When BaCuP(11-20) (space group P6_3/mmc) (film 4.1 angstroms in thickness) is calculated with LDA, the computed energy gap is 0.74 eV.

When MnNiO3 (rhombohedral, R-3) is measured, the band gap is 2.2 eV (nanostructure, UV-visible absorption). We ran GGA-PBEsol on the (0001) surface of ilmenite-type MnNiO3 (space group R-3) (13.7 Å film) (remark: not the ground state; doubtful) and found that its computed energy gap is 0.00 eV.

In the lab, bulk AlSb (F-43m) shows a band gap of 1.58 eV (indirect). We ran GGA-PBE on cubic aluminium antimonide(110) (film 10.9 angstroms in thickness) and found that its computed energy gap is 0.62 eV.

We ran GGA-PBEsol on the (001) surface of Li4NH (space group I41/a) (9.8 Å film) and found that its computed energy gap is 1.00 eV.